Within r2SCAN, Mn₆S₄SeTe (space group #8) (on the lattice of Cd6S4SeTe) is found to have a largest spin moment on one atom of 4.619 μB.
TiMoS₂Te₂ (space group #187) (on the lattice of ZrMoS2Te2) was studied in HSE06, where its largest spin moment on one atom equals 0.037 μB.
Within r2SCAN, SmFe₂C₂ (space group #139) (remark: doubtful) is found to have a largest spin moment on one atom of 5.318 μB.
Within HSE06, RbCrTeO6 (space group P312) (at 10 GPa) is found to have a largest spin moment on one atom of 1.157 μB.
Within MGGAC, RuInF₆ (space group #166) (remark: not the ground state) is found to have a largest spin moment on one atom of 2.147 μB.
CrBrI₂ (space group #38) was studied in rev-vdW-DF2+U (remark: not the ground state), where its largest spin moment on one atom equals 3.263 μB.
Ca3Fe2PbO9 (space group P-3m1) was studied in HSE06, where its largest spin moment on one atom equals 3.250 μB.
Within mBJ, BaPbMnO₄ (space group #107) is found to have a largest spin moment on one atom of 2.500 μB.
Cr₃MnSe₈ (space group #166) (-4.5% biaxial strain in the (0001) plane, other dimensions held) was studied in HSE06, where its largest spin moment on one atom equals 3.505 μB.
Within HSE06, Ag₂Cr₃TaS₈ (space group #166) (spins parallel) is found to have a largest spin moment on one atom of 3.032 μB.
Within vdW-DF-C09, Li₂CrBr₄ (space group #12) (-0.8% biaxial strain in the (010) plane) is found to have a largest spin moment on one atom of 3.692 μB.
Within HSE06, Rb₂CuNiCl₆ (space group #164) (+2% biaxial strain in the (0001) plane) is found to have a largest spin moment on one atom of 1.649 μB.
Within HSE06, CuZn2P2O8 (space group P-1) is found to have a largest spin moment on one atom of 0.756 μB.
Pb3Sc2Cr2As2O5 (space group I4/mmm) was studied in HSE06, where its largest spin moment on one atom equals 3.514 μB.
Within MVS, gadolinium orthovanadate (GdVO₄) (space group #141) (-1.6% uniaxial strain along [001]) is found to have a largest spin moment on one atom of 6.744 μB.
Sr3Fe3Si2SbO14 (space group P321) (spins parallel) was studied in PBEsol, where its largest spin moment on one atom equals 3.567 μB. As measured, Sr3Fe3Si2SbO14 (P321) has an ordered moment of 4.31 μB (for Fe, 1.8 K, neutron powder diffraction).